Hf3CP2 (space group Immm)
functional: DFT (PBEsol)
calculated bandgap energy: 0.00 eV

tetragonal YC2 (space group I4/mmm), +2% uniaxial strain along [110]
functional: N12
calculated bandgap energy: 0.00 eV
observed: unstrained YC2 (I4/mmm): band gap = 0 eV (a metal, no gap)